formula  space group  system  method  remark  result  experimental value
rock-salt lead monoselenide  -  started as rocksalt  rVV10  -  ΔHf -0.58 eV atom⁻¹  formation enthalpy = -99.2 kJ/mol, or -0.514 eV per atom (give or take 0.031, by oxide-melt solution calorimetry)
CdS  P63mc  on the lattice of CdSe  PBEsol  -  lowest Γ-point phonon frequency excluding acoustic modes (imaginary reported as negative) 50.37 cm^-1  -
PbGeAs2  R3m, rhombohedral  -  rev-vdW-DF2  -  ΔHf 0.13 eV atom⁻¹  -
InSc2YN4  I-4m2, tetragonal  +1.5% biaxial strain in the (001) plane, other dimensions held  r2SCAN  doubtful  average ε∞ 8.998; mean long-wavelength refractive index 3.000  -
MgHg2ZnTe4  Pmm2  -  SevenNet-0 (machine-learned potential)  without LO-TO splitting  highest Γ-point phonon frequency 231 cm^-1  -
Ti5TlS8  C2/m, monoclinic  -2.4% biaxial strain in the (001) plane  r2SCAN  -  maximum first-shell S–neighbour separation r_max 2.510 Å; strain component in the direction normal to (001) 2.070 %  -
SiCO4  P63mc, hexagonal  -  PBEsol  -  ΔHf -1.69 eV atom⁻¹  -
NiMn2Fe3  P4/mmm, tetragonal  -  PBEsol  -  DOS within ~0.2 eV of EF 1.481 states/eV per atom; spin polarisation in the vicinity of the Fermi level -2.78 %; largest on-site spin moment 2.113 μB  -